Computed values

We ran MACE-MPA-0 (machine-learned potential) on SrZnOsO4 [I4mm] and found that its lowest optical phonon at the zone centre (negative if imaginary) is -206.2 cm⁻¹.
When InScO3 [C2/m] is calculated with rSCAN, the hole mass (harmonic mean over directions) is 2.729 m_e.
When ordered Sc$_{0.5}$Al$_{0.5}$N [No. 12] (+0.8% biaxial strain in the (010) plane) is calculated with DFT-PBEsol, the energy relative to the unstrained cell is 2.006 meV/atom and the mean in-plane stress, positive in tension is 4.064 GPa.
When calcite-type InBO$_{3}$ is calculated with DFT-PBE, the lowest optical phonon at the zone centre (negative if imaginary) is 148.4 cm⁻¹, the mean electronic relative permittivity is 3.688, the long-wavelength refractive index (mean over directions) is 1.921 and the birefringence (extraordinary less ordinary index) is -0.140. In the lab, it shows a refractive index of 1.7521 (along c, minimum-deviation prism).
We ran DFT-PBE on AlZrTaC$_{3}$ [No. 5] and found that its lattice constant a is 5.523 Å, its lattice constant b is 9.542 Å, its lattice constant c is 3.192 Å, its density is 8.108 g/cm³ and its mean distance to the nearest neighbour is 2.215 Å.
We ran LAK on a two-dimensional (2D) nanosheet of AlS and found that its electron affinity is 3.29 eV.
When Fe2PtCo [Pmmm] is calculated with DFT-PBE, the volume is 12.8 Å³ per atom.
We ran GLLB-SC on Cs$_{2}$AgBiBr$_{6}$ [No. 225] (-1.5% uniaxial strain along [111]) (remark: doubtful) and found that its electron effective mass is 0.30 electron masses.
We ran SevenNet-0 (machine-learned potential) on RbAgF$_{3}$ [No. 221] (started as I4/mcm) and found that its shear modulus (Hill average) is 12.65 GPa, its Young's modulus (Hill average) is 34.47 GPa, its elastic constant C11 is 69.09 GPa, its elastic constant C12 is 28.12 GPa, its elastic constant C44 is 9.06 GPa and its energy relative to the Pm-3m structure is 0.00 meV/atom.
We ran PBE+D3 on Al$_{3}$PAs$_{2}$ [No. 44] (-0.5% uniaxial strain along [010]) and found that its volume is 22.4 Å³ per atom.
When ordered Cd$_{0.5}$Mg$_{0.5}$S$_{0.5}$Se$_{0.5}$ [No. 160] is calculated with PET-OMat-S (machine-learned potential), the lowest optical phonon at the zone centre (negative if imaginary) is 56.14 cm⁻¹.
We ran PBE+U on NaTl$_{2}$CrF$_{6}$ [No. 225] and found that its computed gap between filled and empty bands at the mesh's k-points, which can be wider than the band gap (0 if under 0.1 eV) is 3.57 eV.